Computed values

| Crystal | Symmetry | System | Functional | Remark | Result | measured |
|---|---|---|---|---|---|---|
| NaYS2 | R-3m | - | WC | - | calculated width of the largest electronic gap close to E_F 2.179 eV; calculated E_gap (HOMO-LUMO) 2.179 eV | NaYS2 (R-3m): band gap 4.01 eV (doped, band edge in photoluminescence excitation) |
| willemite-II Si3N4 | I-43d | C substituting for N, 1 in 16 | HSE06 | doubtful | calculated width of the largest electronic gap close to E_F 2.424 eV | undoped Si3N4 (amorphous): band gap 5.0 eV (298 K) |